When Ru2NiAl3 (Pmmm) (+2.25% uniaxial strain along [100]) is calculated with DFT (PBE), the volume per atom is 13.2 Å³ per atom. We ran PET-OMAD-S (machine-learned potential) on Zn2Bi (P63/mmc) and found that its volume per atom is 20.9 Å³ per atom. We ran DFT (PBEsol) on Co5PdNi4 (P3m1) (-2.25% biaxial strain in the (0001) plane) and found that its volume per atom is 10.6 Å³ per atom. When Cd2CaN2 (I4/mmm) is calculated with DFT (PBEsol), the volume per atom is 16.0 Å³ per atom. When InGa2As3 (P3m1) is calculated with GFN1-xTB (tight binding), the volume per atom is 24.6 Å³ per atom. We ran DFT (PBEsol) on LaScTa2O8 (Cm) (+0.75% uniaxial strain along [001]) and found that its volume per atom is 13.3 Å³ per atom. When antiperovskite Fe3RhN (+1% biaxial strain in the (001) plane) is calculated with DFT (PBEsol), the volume per atom is 10.9 Å³ per atom. We ran PBEsol+D3 on cubic CsHgCl3 (Pm-3m) (+1.5% uniaxial strain along [110]) and found that its volume per atom is 29.6 Å³ per atom. Experimentally, unstrained CsHgCl3 (Pm-3m) has a volume of 32.20 Å³/atom (diffraction). We ran DFT (PBE) on Cu2S (Pn-3m) and found that its volume per atom is 20.3 Å³ per atom. As measured, Cu2S (P43212) has a volume of 15.02 Å³/atom (diffraction). We ran DFT (PBEsol) on ordered PtSi0.25Ge0.75 (Pm) (at 6 GPa) and found that its volume per atom is 15.4 Å³ per atom. We ran PET-OMat-S (machine-learned potential) on Bi3Sb2Te5 (R-3m) (at 1.5 GPa) and found that its volume per atom is 31.0 Å³ per atom. We ran PET-OMat-S (machine-learned potential) on PtH (Fm-3m) and found that its volume per atom is 9.3 Å³ per atom.